First-principles data

[DFT (PBE)] TaNb3N4 in P-6m2, -0.75% biaxial strain in the (0001) plane: volume per atom = 10.8 Å³/atom
[PET-OMat-S (machine-learned potential)] Hf4AlN3 in P63/mmc: C44 = 128.6 GPa, ν_VRH = 0.242, polycrystalline P-wave velocity = 5.415 km/s, polycrystalline transverse sound velocity = 3.160 km/s, elastic Debye temperature θ_D = 435.5 K
[r2SCAN meta-GGA] In2O3 in Pbcn, +1.5% biaxial strain in the (001) plane, other dimensions held: E_strain = 6.420 meV atom⁻¹, mean in-plane normal stress in the tension-positive convention = 5.853 GPa
[Stillinger-Weber (force field)] Hg3Cd3SeTe5 in Cm: K_0 = 44 GPa
[DFT-LDA] CdMgTe2 in P4/mmm, -1.5% [001] uniaxial strain, lateral dimensions fixed (remark: without LO-TO splitting): maximum zone-center phonon frequency (no LO-TO splitting) = 189 cm⁻¹
[DFT-LDA] CrPtO2 in C2/m, +1.2% uniaxial deformation along [001]: density of states within about 0.4 eV of the Fermi energy = 0.230 states/eV per atom, largest single-site spin moment (m_max) = 2.371 Bohr magnetons
[optB88-vdW] γ-P3N5 in Imm2: volume per atom = 9.4 Å³/atom [experiment: volume 9.25 Å³/atom (diffraction)]
[MS2] alpha-PbCsI3 in Pm-3m: volume per atom = 50.3 Å³/atom [experiment: PbCsI3 (Pnma): volume 44.51 Å³/atom (295 K, diffraction)]
[DFT (PBEsol)] Zn3Cu2Li3 in P4mm (remark: doubtful: it includes the strain energy of another functional's geometry): enthalpy of formation = -0.06 eV/atom
[HSE06 hybrid DFT] ZnMg6O7 in R-3m: calculated electronic band gap = 5.37 eV
[DFT (PBEsol)] Fe2PtNi in Cmmm: volume per atom = 12.2 Å³/atom
[DFT (PBEsol)] CaSrO2 in R-3m, +2.4% uniaxial deformation along [0001]: directionally averaged hole effective mass (harmonic mean) = 0.860 m_e
[r2SCAN meta-GGA] VSSe, sheet, +1% biaxial strain in its plane: largest single-site spin moment (m_max) = 1.064 Bohr magnetons
[rev-vdW-DF2] PbBeF4 in Pnma, at a pressure of 2 GPa (remark: doubtful): directionally averaged hole effective mass (harmonic mean) = 4.675 m_e
[DFT-LDA] ZrHf2S5Te in P3m1, ε_biax = +2.4% in the (0001) plane, all other strains zero (remark: doubtful): density of states within about 0.2 eV of the Fermi energy = 0.129 states/eV per atom
[rev-vdW-DF2] MoSnO5 in P21/m, -0.8% biaxial strain parallel to (001): cell parameter a = 6.481 Å, cell length b = 3.850 Å, c lattice constant = 7.048 Å, ρ_calc = 5.566 g cm⁻³, ⟨d_NN⟩ = 1.874 Å, minimum first-shell distance around Mo = 1.689 Å
[PBE0] Cu2InGaO4 in C2/m, at 5 GPa: calculated direct band gap = 3.067 eV
[DFT (PBE)] VTaTi2Si4 in Pmm2, +1% biaxial strain parallel to (001): distance from Ti to its farthest first-shell neighbor = 2.955 Å
[r2SCAN+D4] trigonal Te in P3121: volume per atom = 34.9 Å³/atom [experiment: volume 33.99 Å³/atom (diffraction)]
[revPBE] SnZr2Pb3O9 in P4/mmm, at a pressure of 4 GPa: calculated direct band gap = 2.557 eV
[DFT (PBE)] CuRu in P4/mmm: frequency of the lowest Γ-point optical mode (negative values denote imaginary frequencies) = 152.7 cm⁻¹
[DFT (PBEsol)] valentinite (Sb2O3), +1% biaxial strain parallel to (010): directionally averaged hole effective mass (harmonic mean) = 0.852 m_e, E_strain = 0.689 meV atom⁻¹, mean in-plane normal stress in the tension-positive convention = 0.745 GPa
[EAM (force field)] MgPd6Au in P4/mmm, +1.5% biaxial strain in the (110) plane: volume per atom = 15.9 Å³/atom
[DFT (PBEsol)] AuNaBr2 in R-3m, at a pressure of 2 GPa (remark: doubtful): directionally averaged hole effective mass (harmonic mean) = 0.860 m_e